First-principles data

We ran r2SCAN on VRh (space group P4/mmm) and found that its average volume per atom is 13 A^3/atom. When it is measured, the volume is 13.58 Å³/atom (diffraction).
We ran r2SCAN on Cd<sub>6</sub>HfO<sub>8</sub> (cadmium hafnium oxide) (space group Fm-3m) (at 2 GPa) and found that its average volume per atom is 14 A^3/atom.
When KOsOCl<sub>4</sub> (space group C2/m) (+0.8% uniaxial strain along [010]) is calculated with r2SCAN+D3(BJ), the average volume per atom is 22 A^3/atom.
We ran rev-vdW-DF2 on YHBrI (space group P-3m1) and found that its average volume per atom is 24 A^3/atom.
When Y2C electride (space group R-3m) is calculated with SevenNet-l3i5 (machine-learned potential), the average volume per atom is 23 A^3/atom. In the lab, it shows a volume of 22.71 Å³/atom (diffraction).
When V<sub>5</sub>MnCo<sub>4</sub> intermetallic (space group P4/mmm) is calculated with MACE-MPA-0 (machine-learned potential) (remark: doubtful: it relaxed to a cell whose proportions differ from the given one's by over 8%), the average volume per atom is 12 A^3/atom.
When Sc2VPO8 (space group I-4m2) (at 1.5 GPa) is calculated with HSE06, the average volume per atom is 11 A^3/atom.
When Ca<sub>3</sub>OTe<sub>2</sub> (space group P-3m1) is calculated with M06-SX, the average volume per atom is 26 A^3/atom.
When CoPd2NiSi4 (space group Pm) is calculated with r2SCAN, the average volume per atom is 13 A^3/atom.
We ran PET-MAD-S 1.6 (machine-learned potential) on Cu<sub>3</sub>Ga<sub>2</sub> intermetallic (space group P-3m1) and found that its average volume per atom is 14 A^3/atom.
We ran PBEsol on KAgHgS<sub>2</sub> (potassium silver mercury sulfide) (space group P1) and found that its average volume per atom is 27 A^3/atom.
When Hf<sub>2</sub>RuPdP<sub>2</sub> (hafnium ruthenium palladium phosphide) (space group P-4m2) is calculated with MS1, the average volume per atom is 17 A^3/atom.
When RuAlO<sub>3</sub> (ruthenium aluminum oxide) (space group R-3) is calculated with r2SCAN, the average volume per atom is 10 A^3/atom.
When K<sub>4</sub>CuAgSbBi (space group Cm) is calculated with PBEsol, the average volume per atom is 33 A^3/atom.
We ran r2SCAN on HfSnO4 (space group P-4m2) (at 12 GPa) and found that its average volume per atom is 11 A^3/atom.
We ran SevenNet-0 (machine-learned potential) on Ga<sub>2</sub>AlB<sub>2</sub>As<sub>5</sub> (space group R3m) (R3m order with 40% unlike pairs) and found that its average volume per atom is 19 A^3/atom.
When Mo3Pt5 (space group Pmm2) (+2.4% uniaxial strain along [100]) is calculated with MEAM (force field), the average volume per atom is 15 A^3/atom.
When CdSn<sub>4</sub>Te<sub>5</sub> (cadmium tin telluride) (space group I4/mmm) is calculated with PBEsol, the average volume per atom is 30 A^3/atom.
We ran r2SCAN on B1 AlN (-0.75% uniaxial strain along [001]) and found that its average volume per atom is 8 A^3/atom. Experimentally, unstrained AlN (P63mc) has a volume of 10.43 Å³/atom (diffraction).
When In (space group I4/mmm) is calculated with optPBE-vdW, the average volume per atom is 28 A^3/atom. As measured, it has a volume of 25.49 Å³/atom (diffraction).
We ran PET-OMat-S (machine-learned potential) on CaScPd<sub>2</sub>As<sub>2</sub> (calcium scandium palladium arsenide) (space group P-3m1) and found that its average volume per atom is 20 A^3/atom.
When Ta<sub>5</sub>Mo<sub>2</sub> intermetallic (space group C2/m) is calculated with vdW-DF-cx, the average volume per atom is 17 A^3/atom.
We ran MS2 on Ge6Se5Te (space group C2/m) (at 2 GPa) and found that its average volume per atom is 22 A^3/atom.
We ran MACE-MPA-0 (machine-learned potential) on MgRuIrSn intermetallic (space group F-43m) and found that its average volume per atom is 16 A^3/atom.
We ran Stillinger-Weber (force field) on Cd5SeTe4 (space group I-4) and found that its average volume per atom is 33 A^3/atom.
We ran MACE-MPA-0 (machine-learned potential) on PtCu<sub>2</sub>Al intermetallic (space group P4/mmm) and found that its average volume per atom is 13 A^3/atom.
When Cd<sub>6</sub>HgS<sub>3</sub>Te<sub>4</sub> (space group R3m) is calculated with PET-MAD-S 1.6 (machine-learned potential), the average volume per atom is 31 A^3/atom.
When Ti<sub>2</sub>ZrO<sub>6</sub> (titanium zirconium oxide) (space group P-3m1) is calculated with r2SCAN, the average volume per atom is 10 A^3/atom.
We ran r2SCAN on W<sub>4</sub>Ir<sub>2</sub>PtAg intermetallic (space group Pmm2) (+0.5% biaxial strain in the (001) plane) and found that its average volume per atom is 15 A^3/atom.
When PdPt<sub>5</sub> intermetallic (space group C2/m) (at 7.5 GPa) is calculated with SG4, the average volume per atom is 14 A^3/atom.
We ran MACE-MPA-0 (machine-learned potential) on V<sub>4</sub>WIr<sub>5</sub> intermetallic (space group P4/mmm) and found that its average volume per atom is 14 A^3/atom.
We ran HSE06+D3(BJ) on C<sub>10</sub>H<sub>6</sub>Cl<sub>2</sub>N<sub>2</sub>O<sub>4</sub> (space group P-1) (-2% biaxial strain in the (001) plane) (remark: doubtful: the cell isn't fully relaxed) and found that its average volume per atom is 12 A^3/atom. In the lab, unstrained C10H6Cl2N2O4 (P-1) shows a volume of 12.18 Å³/atom (230 K, diffraction).